| Formula | Space group | System | Functional | Calculated bandgap energy [eV] | measured |
|---|---|---|---|---|---|
| MgHgS2 (magnesium mercury sulfide) | P3m1 | +0.75% uniaxial strain along [1-100] | DFT-r2SCAN | 0.92 | - |
| YBS3 | C2/m | - | B3LYP+SOC | 2.88 | - |
| MgIr2Ga | Fm-3m | - | HSE12 | 0.00 | - |
| Hf2ZrPb3 intermetallic | Cmmm | - | DFT-HSE06 | 0.00 | - |
| NbRuNiAl | I-4m2 | at 6 GPa | DFT-HSE06 | 0.00 | - |
| RbHBrI | Pm | - | SCAN | 4.34 | - |
| YbMg2Sb2 (ytterbium magnesium antimonide) | P-3m1 | - | DFT-PBEsol | 0.00 | - |
| PbF4 (lead fluoride) | I4/mmm | +0.5% biaxial strain in the (001) plane | rev-vdW-DF2 | 1.92 | - |
| HfZr2Pd intermetallic | P4/mmm | - | r²SCAN+D3(BJ) | 0.00 | - |
| Sr4As2N | I4/mmm | on the lattice of Sr4Au2N | DFT-HSE06 | 0.00 | - |
| La2Co5NiCu4 intermetallic | Cmmm | - | DFT-HSE06 | 0.00 | - |
| MgTe (magnesium telluride) | Fm-3m | - | DFT-r2SCAN | 0.96 | MgTe (phase not stated): band gap = 3.6 eV |
| TaIr intermetallic | Cmcm | - | DFT-HSE06 | 0.00 | - |
| Na5LiSb2 (sodium lithium antimonide) | P4/mmm | - | PBE0-1/3 | 2.00 | - |
| CsSnAlF6 (cesium tin aluminum fluoride) | P1 | - | DFT-HSE06 | 5.67 | - |
| ScInAl2N4 (scandium indium aluminum nitride) | R-3m | at 2.5 GPa | DD-RSH-CAM | 3.08 | - |
| In2B2O4SeS | Cm | - | r²SCAN+D3(BJ) | 1.76 | - |
| YAgNiGe2 (yttrium silver nickel germanide) | I-4m2 | - | DFT-PBEsol | 0.00 | - |
| Rh2PtNiAl4 intermetallic | R-3m | - | DFT-HSE06 | 0.00 | - |
| GdMnFeSi2 (gadolinium manganese iron silicide) | I-4m2 | - | DFT-HSE06 | 0.00 | - |
| Ir2SbAsSe2 | P21 | -1.5% uniaxial strain along [001] | DFT-r2SCAN | 1.26 | - |
| half-Heusler ZrNiGe | F-43m | +3% biaxial strain in the (001) plane | DFT-HSE06 | 0.54 | - |
| Ti3SnO8 (titanium tin oxide) | C222 | - | evGW0@PBEsol | 4.71 | - |
| Sn4S5 (tin sulfide) | I4/m | +2.4% biaxial strain in the (110) plane | HSEsol | 0.00 | - |
| LaWN3 | P21/m | - | MS0 | 1.90 | LaWN3 (R3c): band gap = 1.2 eV (powder) |
| wurtzite AlSb | P63mc | - | mBJ | 1.54 | AlSb (sphalerite, F-43m): band gap = 1.58 eV (300 K, indirect) |
| PbP2O6 | C2/m | - | DFT-PBEsol | 4.03 | - |
| CsCuCdTe2 (cesium copper cadmium telluride) | Cmme | - | DFT-PBEsol | 1.72 | - |
| SnBr2 (tin bromide) | C2/m | -0.75% uniaxial strain along [100] | mBEEF | 2.26 | unstrained SnBr2 (Pnma): band gap = 3.4 eV |
| SiGeS2Se2 | P21 | - | SCAN | 2.35 | - |
| Ba2Cu3AgO4 | C2/m | at 4.5 GPa | DFT-HSE06 | 2.94 | - |
| Hg5SSeTe3 | R3m | +2% uniaxial strain along [0001] | DFT-HSE06 | 0.00 | - |